First-principles data

Task: estimate the DFT-PBEsol result for dicesium trisulfide (Cmc2$_1$) (ε$_{biax}$ = -2% in the (010) plane).
Answer: softest optical mode frequency at q = 0 (negative if unstable) 27.94 cm⁻¹

Task: estimate the DFT (LDA) result for GeSiO$_4$ (P2$_1$) (at p = 2 GPa).
Answer: theoretical band gap E$_g$ 4.42 eV

Task: estimate the DFT-PBE result for Mg$_3$SSe$_2$ (Imm2).
Answer: Hill-averaged shear modulus G$_H$ 17.43 GPa, Young's modulus E in the Hill approximation 46.70 GPa, ν (Hill average) 0.340, aggregate compressional wave velocity V$_P$ 5.022 km/s and transverse sound velocity v$_t$ of the polycrystalline aggregate 2.474 km/s

Task: estimate the rev-vdW-DF2 result for Nb$_2$S$_3$Te (P3m1).
Answer: heat of formation -1.00 eV per atom

Q: What does CHGNet 0.3.0 (machine-learned potential) give for hexagonal lithium iodide (remark: without LO-TO splitting)?
A: The maximum zone-center phonon frequency (no LO-TO splitting) is 254 cm⁻¹.
In experiments on LiI (Fm-3m), the highest zone-centre phonon is 144 cm⁻¹ (film, far-infrared transmission).

Q: What does DFT-PBE give for PtPdGe2 (Pmn21)?
A: The theoretical band gap E$_g$ is 0.00 eV.

Q: What does DFT (r2SCAN) give for a two-dimensional structure of GeSSe (strained +0.8% along both in-plane axes) (remark: doubtful)?
A: The E$_{vac}$ − E$_{CBM}$ is 5.61 eV.

Task: estimate the MACE-MPA-0 (machine-learned potential) result for ZrRuN$_2$ (R$\bar{3}$m).
Answer: mean atomic volume 10.9 Å3/atom

Task: estimate the PBE+D3(BJ) result for ReMo3S8 (Imm2, orthorhombic) (under uniaxial strain of +0.75% in the [100] direction).
Answer: theoretical band gap E$_g$ 0.00 eV

Task: estimate the DFT-PBE result for tetragonal rutile stannic oxide (ε$_{biax}$ = +2.4% in the (110) plane).
Answer: E(ε) − E(0) 19.00 meV atom⁻¹ and avg. in-plane stress (+ = tension) 9.854 GPa

Task: estimate the DFT (LDA) result for TlGeI$_3$ (R3m) (+0.8% axial strain in the [0001] direction).
Answer: theoretical band gap E$_g$ 1.01 eV

Task: estimate the PBE+D3(BJ) result for Re2SSeTe2 (P3m1, trigonal).
Answer: mean atomic volume 20.5 Å3/atom